{"compound": "Zn2STe", "space_group": "P3m1", "system": "pressurized to 2 GPa", "method": "PBEsol", "remark": "doubtful: the gap is so narrow that the bands may be inverted", "hole mass (harmonic mean over directions) [m_e]": 0.234}
{"compound": "Ga2ScN3", "space_group": "I-4m2", "method": "LDA", "hole mass (harmonic mean over directions) [m_e]": 0.950}
{"compound": "AlScN2", "space_group": "P3m1", "system": "constrained to the ScGaN2 lattice", "method": "PBEsol", "hole mass (harmonic mean over directions) [m_e]": 2.929}
{"compound": "zinc(II) oxide", "space_group": "F-43m", "system": "pressurized to 3 GPa", "method": "PBEsol", "hole mass (harmonic mean over directions) [m_e]": 0.360, "shear modulus (Hill average) [GPa]": 36.16, "Young's modulus (Hill average) [GPa]": 100.9, "elastic constant C11 [GPa]": 182.6, "elastic constant C12 [GPa]": 148.9, "experimental value": "ZnO (P63mc) at ambient pressure: shear modulus = 44.2 GPa, Young's modulus = 123.6 GPa (single crystal, 298 K); ZnO (wurtzite, P63mc) at ambient pressure: hole mass = 0.59 m_e (single value)"}
{"compound": "PbHCl", "space_group": "P4/nmm", "system": "constrained to the PbFCl lattice", "method": "LDA", "hole mass (harmonic mean over directions) [m_e]": 0.434}
{"compound": "cubic caesium calcium bromide", "method": "PBEsol", "remark": "doubtful", "hole mass (harmonic mean over directions) [m_e]": 1.275}
{"compound": "zinc-blende aluminium phosphide", "method": "WC", "hole mass (harmonic mean over directions) [m_e]": 0.345}
{"compound": "In2GaP2As", "space_group": "I-4m2", "method": "PBEsol", "hole mass (harmonic mean over directions) [m_e]": 0.081}
{"compound": "wurtzite magnesium telluride", "method": "PBEsol", "hole mass (harmonic mean over directions) [m_e]": 0.444}
{"compound": "hexagonal lanthanum oxysulfide", "method": "PBEsol", "hole mass (harmonic mean over directions) [m_e]": 1.548}
{"compound": "In3P2As", "space_group": "I-4m2", "method": "mBJ", "hole mass (harmonic mean over directions) [m_e]": 0.204}
{"compound": "AlInP2", "space_group": "P-4m2", "method": "PBE", "hole mass (harmonic mean over directions) [m_e]": 0.256}
{"compound": "Ga2ScYN4", "space_group": "P4mm", "method": "PBE", "remark": "doubtful", "hole mass (harmonic mean over directions) [m_e]": 0.390}
{"compound": "TiSi3C4", "space_group": "P-4m2", "system": "biaxial ε∥ = -1%, (001) plane", "method": "r²SCAN", "hole mass (harmonic mean over directions) [m_e]": 0.629, "energy relative to the unstrained cell [meV/atom]": 2.965, "mean in-plane stress, positive in tension [GPa]": -3.976}
{"compound": "cubic boron phosphide", "system": "biaxial ε∥ = -3%, (111) plane", "method": "r²SCAN", "hole mass (harmonic mean over directions) [m_e]": 0.265}
{"compound": "MgZnSSe", "space_group": "P3m1", "method": "LDA (VWN)", "hole mass (harmonic mean over directions) [m_e]": 0.488}
{"compound": "zinc silicon nitride", "space_group": "P3m1", "system": "+2% equibiaxial strain in (0001), other strain components zero", "method": "PBE+D3(BJ)", "hole mass (harmonic mean over directions) [m_e]": 0.641, "energy relative to the unstrained cell [meV/atom]": 10.91, "mean in-plane stress, positive in tension [GPa]": 7.930}
{"compound": "InGaN2", "space_group": "P-4m2", "method": "LAK", "hole mass (harmonic mean over directions) [m_e]": 0.232}
{"compound": "InAlCdSe4", "space_group": "I-4", "method": "LDA", "hole mass (harmonic mean over directions) [m_e]": 0.289, "shear modulus (Hill average) [GPa]": 20.46, "Young's modulus (Hill average) [GPa]": 52.17, "elastic constant C11 [GPa]": 54.32, "elastic constant C12 [GPa]": 31.26, "elastic constant C13 [GPa]": 30.28}
{"compound": "mercury gallium selenide", "space_group": "I-4", "system": "constrained to the HgGa2S4 lattice", "method": "LDA", "hole mass (harmonic mean over directions) [m_e]": 0.170}
{"compound": "hexagonal cadmium selenide", "system": "pressurized to 1 GPa", "method": "PBEsol", "hole mass (harmonic mean over directions) [m_e]": 0.170, "shear modulus (Hill average) [GPa]": 14.03, "Young's modulus (Hill average) [GPa]": 38.87, "elastic constant C11 [GPa]": 76.30, "elastic constant C12 [GPa]": 49.74, "experimental value": "CdSe (P63mc) at ambient pressure: hole mass = 0.6 m_e, shear modulus = 15.3 GPa, Young's modulus = 42 GPa, C12 = 46.09 GPa (single crystal, 300 K); CdSe (hexagonal, P63mc) at ambient pressure: C11 = 70.46 GPa (single crystal, 298 K)"}
{"compound": "B1 cesium hydride", "method": "PBEsol", "hole mass (harmonic mean over directions) [m_e]": 0.615, "shear modulus (Hill average) [GPa]": 7.54, "Young's modulus (Hill average) [GPa]": 18.17, "elastic constant C11 [GPa]": 26.52, "elastic constant C12 [GPa]": 2.12}
{"compound": "half-Heusler titanium nickel tin", "system": "pressurized to 5 GPa", "method": "r²SCAN", "hole mass (harmonic mean over directions) [m_e]": 0.852}
{"compound": "stishovite (silicon dioxide)", "method": "LDA", "hole mass (harmonic mean over directions) [m_e]": 1.202, "shear modulus (Hill average) [GPa]": 220.5, "Young's modulus (Hill average) [GPa]": 536.0, "elastic constant C11 [GPa]": 452.6, "elastic constant C12 [GPa]": 226.7, "experimental value": "shear modulus = 220 GPa (stishovite (rutile structure), 298 K, isotropic average), Young's modulus = 531 GPa (ultrasonic sound velocities), C11 = 455 GPa (single crystal, Brillouin scattering), C12 = 211 GPa (stishovite (rutile structure), 298 K)"}